Computed values

PBEsol+DMFT run on CaRuFeGe2 in I-4m2 finished: max. long-lived d moment (PM state) = 1.447 μ_B, largest instantaneous d-shell moment m_inst = 2.132 μ_B, mass enhancement m*/m = 2.618
DFT (PBEsol) run on MgCu2O3 in Pmmn, +1% uniaxial strain along [100], other dimensions held finished: ΔE vs. the undeformed cell = 0.802 meV atom⁻¹, uniaxial stress (tension positive) = 3.122 GPa
HSE06+D3 run on C10H6S2 in P-1 finished: mean atomic volume = 11.6 Å³/atom [observed: volume 11.80 Å³/atom (298 K, diffraction)]
r2SCAN meta-GGA run on Ti3Au5 in P4/mmm, strained +2.25% in shear between [001] and [100] finished: near-Fermi-level density of states (DOS, window half-width ≈ 0.2 eV) = 0.596 states/eV per atom, spin polarization P close to the Fermi level = 24.30 %, maximum atom-resolved spin moment = 0.726 μ_B, ΔE vs. the undeformed cell = 1.874 meV atom⁻¹, τ = 1.574 GPa